Computed values

Crystal	Symmetry	System	Theory	Remark	Result	measured
AsP	-	2D sheet	DFT (r2SCAN)	-	cell length a 3.434 angstrom; thickness excluding van der Waals radii 1.299 angstrom	-
NbMo$_4$CuAl$_2$	Pm, #6	-	HSE12+SOC	-	calculated bandgap 0.00 eV	-
In$_7$AlP$_8$	Fmm2, #42	neutral $\mathrm{Li_{i}}$, 32-atom host supercell, chemical potentials taken from the elemental phases	r2SCAN+D4	doubtful	defect formation energy 0.25 eV	-
MnHgC4N4S4	P1	neutral N vacancy, 28-atom cell, from the pure elements	r2SCAN+rVV10	doubtful: it includes the strain energy of another functional's geometry	defect formation energy 3.05 eV	-
Ni$_8$B$_3$C	P422, #89	-	BEEF-vdW	-	ΔE$_f$ -0.08 eV atom⁻¹	-
Ti$_5$C$_4$O(0 0 1) surface	Immm, #71	15.2 Å thin film	DFT (LDA)	-	calculated bandgap 0.00 eV	-
MnAl$_3$(1 0 0) surface	P4$_2$/mnm, #136	6.2 Å thin film	DFT-PBEsol	-	WF 4.07 eV	-
NiS$_2$	P2$_1$/c, #14	2D sheet, 4-layer	hybrid DFT (HSE06)	-	valence band maximum below the vacuum level 5.76 eV	-
Ti$_8$PdNi$_3$	P4/mmm, #123	-	DFT-PBEsol	-	cell length a 2.996 angstrom; lattice parameter c 19.36 angstrom	-
LuMn$_2$Ge$_2$	I4/mmm, #139	-	PBEsol+SOC	-	density of states within about 0.2 eV of the Fermi energy 0.553 states/eV per atom; highest spin moment of any atom 1.984 Bohr magnetons; max. abs. orbital moment on a single atom 0.028 Bohr magnetons	ordered moment = 2.32 μB (polycrystal, for Mn, 2 K, neutron powder diffraction)
Rb$_2$PbO$_3$	Pnma, #62	$\mathrm{Ga_{Pb}}$, sublattice concentration 1/4	DFT-PBEsol	-	total spin moment per cell 0.968 Bohr magnetons; highest spin moment of any atom 0.438 Bohr magnetons	-
α-GeS	-	2D sheet, layer count 1	MS2	doubtful: it includes the strain energy of another functional's geometry	ΔE$_f$ -0.22 eV atom⁻¹	-